First-principles data

compound, symmetry, theory, remark, result, measured
ScHf4N4, I4/m, r2SCAN meta-GGA, -, nearest-neighbour Hf–N distance 2.17 angstrom; nearest-neighbour Sc–N distance 2.29 angstrom, -
UZr2F11, "Ibam, orthorhombic", r²SCAN+U shifted to the HSE06 gap, -, refractive index in the long-wavelength limit 1.60; electronic dielectric constant 2.55; index of refraction n for 589 nm light 1.79; optical birefringence (λ → ∞) 0.033; birefringence Δn at 589 nm 0.157; energy at which direct absorption first reaches 1 per micrometre 2.08 eV, -
Rb2PbSnO4, "Pmn21, orthorhombic", r²SCAN shifted to the HSE06 gap, -, refractive index in the long-wavelength limit 1.87; electronic dielectric constant 3.50; index of refraction n for 589 nm light 1.94; optical birefringence (λ → ∞) 0.098; birefringence Δn at 589 nm 0.138; Abbe coefficient 15, -
TlErIn2Br6, "R3, rhombohedral", r²SCAN+rVV10, 4f levels left out, calculated direct gap E_g^dir 3.18 eV, -
Cs2Mo7O22, "C2/c, monoclinic", r2SCAN meta-GGA, -, ⟨q_Bader⟩(Cs) 0.93 e; ⟨q_Bader⟩(Mo) 2.79 e; ⟨q_Bader⟩(O) -0.97 e, -
MgV2Ir3, "P4/mmm, tetragonal", r2SCAN meta-GGA, -, mean local plus induced spin moment per V atom 0.84 μ_B, -
Li2AgIrF8, "Cmmm, orthorhombic", r2SCAN meta-GGA, -, separation of the two highest valence bands in the VBM spin channel 0.25 eV, -
HfTi2Ta, "P4/mmm, tetragonal", r2SCAN meta-GGA, -, imaginary part of the interband dielectric function at 3 eV 14; imaginary part of the interband dielectric function at 5 eV 11, -
Ni2PtGe4, "R-3m, rhombohedral", r2SCAN meta-GGA, -, calculated bandgap 0.00 eV, -
Bi4(BO3)4(O2), "P-1, triclinic", r2SCAN meta-GGA, -, electron effective mass 1.50 m_e, -
Pt2PdIn, "P4/mmm, tetragonal", r2SCAN meta-GGA, -, E_form -0.45 eV atom⁻¹, -
Th8HfS17, "C2/m, monoclinic", r2SCAN meta-GGA, -, site-projected magnetic moment of Hf 0.17 μ_B, -
Sc2RuSi2, "C2/m, monoclinic", r2SCAN meta-GGA, -, 46 component of the elastic stiffness tensor in Voigt notation -0.7 GPa, -
MgRhPdZn, F-43m, r2SCAN meta-GGA, -, reflectance at 450 nm 50 %; reflectance at 550 nm 56 %; reflectance at 633 nm 56 %; reflectance at 650 nm 57 %, -
RbK2BiCl6, R3, r²SCAN shifted to the HSE06 gap+SOC, -, energy at which direct absorption first reaches 1 per micrometre 4.03 eV; calculated E_onset − E_g 0.01 eV; energy at which direct absorption first reaches 10 per micrometre 4.03 eV; absorption coefficient at 589 nm from direct transitions 0.00 per μm; photovoltaic efficiency limit of a 0.5 μm film from direct optical transitions 0.0 %, -
SrNiRhGe2, "P4/nmm, tetragonal", r2SCAN meta-GGA, -, plasma frequency 4.04 eV; root mean square (RMS) electron velocity on the Fermi surface 5.22 ×10⁵ m/s; λ × ρ_0 16.6 ×10⁻¹⁶ Ω m²; minimum plasma frequency 3.28 eV; maximum Drude plasma frequency 4.37 eV; resistivity–mean free path product along the best axis 13.8 ×10⁻¹⁶ Ω m², -
ZnTeF6, "R-3, rhombohedral", r2SCAN meta-GGA, -, electron effective mass 1.00 m_e, -
CaUP2, R-3m, r2SCAN meta-GGA, -, mean Bader basin volume V_Bader of Ca 13.9 Å³; mean Bader basin volume V_Bader of U 20.8 Å³; mean Bader basin volume V_Bader of P 30.8 Å³, -
PdHfF6, Fm-3m, r2SCAN meta-GGA, -, separation of the two highest valence bands in the VBM spin channel 0.00 eV, -
Li3BiO3, "P-1, triclinic", r2SCAN meta-GGA, -, electron effective mass along a direction 4° from [10−1] 1.1 m_e; electron effective mass along a direction 16° from [01−1] 1.7 m_e; electron effective mass along a direction 11° from [110] 4.8 m_e, -
ScNbFeRu, "P4mm, tetragonal", r2SCAN meta-GGA, -, 11 component of the elastic stiffness tensor in Voigt notation 334 GPa; 12 component of the elastic stiffness tensor in Voigt notation 91.9 GPa; 13 component of the elastic stiffness tensor in Voigt notation 82.0 GPa; 33 component of the elastic stiffness tensor in Voigt notation 287 GPa; 44 component of the elastic stiffness tensor in Voigt notation 64.8 GPa; 66 component of the elastic stiffness tensor in Voigt notation 72.1 GPa, -
Ta6NiRh, "Pm-3, cubic", r2SCAN meta-GGA, -, bare Drude plasma energy 2.91 eV; lowest bulk plasmon energy 21.30 eV; localized surface plasmon resonance quality factor −ε_1/ε_2 at 633 nm 0.13; percentage of solar radiation absorbed by an opaque slab 33 %; luminous transmittance of a 10 nm thick film 11 %; mean interband ε″ (800–2500 nm) 63, -
La6AsP2Te3, "C2/m, monoclinic", r²SCAN+rVV10, -, occupation n_5d per La atom 2.0; occupation n_4f per La atom 0.2; band center ε_4f − E_F of occupied La states -2.28 eV; occupation n_4s per As atom 1.5; band center ε_4s − E_F of occupied As states -10.52 eV; occupation n_4p per As atom 3.8, -
kaliochalcite (KCu2H3S2O10), -, r²SCAN+U, -, mean Bader basin volume V_Bader of K 18.0 Å³; mean Bader basin volume V_Bader of Cu 9.2 Å³; mean Bader basin volume V_Bader of H 1.6 Å³; mean Bader basin volume V_Bader of S 3.4 Å³; mean Bader basin volume V_Bader of O 14.2 Å³, -
EuOs4B4, "P42/n, tetragonal", r2SCAN meta-GGA, -, J_s 0.59 T; spin polarisation at the Fermi level -1 %, -
Sc5ZrSb6, "C2/m, monoclinic", r²SCAN+rVV10, -, Fermi-level density of states g(E_F) in the presence of SOC 0.26 per eV per atom, -
In5Ga2, P-1, r2SCAN meta-GGA, -, V/N 25.1 Å^3/atom, -
Cu4(NH3)(CN2)2, P63mc, r2SCAN meta-GGA, -, electron effective mass 1.30 m_e, -
Zr4GaC2Sb, "P-6m2, hexagonal", r2SCAN meta-GGA, -, absorption cross section per unit volume of a small sphere in water from 400 to 700 nm 18 μm²/μm³; absorption cross section per unit volume of a small sphere in water from 700 to 1350 nm 5.5 μm²/μm³, -
TiTaCuAu, "P4mm, tetragonal", r2SCAN meta-GGA, -, imaginary part of the interband dielectric function at 0.5 eV 43; imaginary part of the interband dielectric function at 0.75 eV 31; imaginary part of the interband dielectric function at 1 eV 26; imaginary part of the interband dielectric function at 1.25 eV 22; imaginary part of the interband dielectric function at 1.5 eV 20; imaginary part of the interband dielectric function at 2 eV 30, -
cubic La2O3, -, r2SCAN meta-GGA, -, hydrostatic pressure coefficient of the energy gap 3.2 meV/GPa; calculated volume deformation potential of the band gap a_V -0.38 eV; calculated derivative of the smallest direct gap with respect to ln V -1.05 eV; B 119 GPa, "La2O3 (P-3m1): bulk modulus 102 GPa (powder, high-pressure X-ray diffraction)"
Pd6Pt2Al, "C2/m, monoclinic", r2SCAN meta-GGA, -, bandwidth of hyperbolic dispersion 0.00 eV; mean interband ε″ (800–2500 nm) 50, -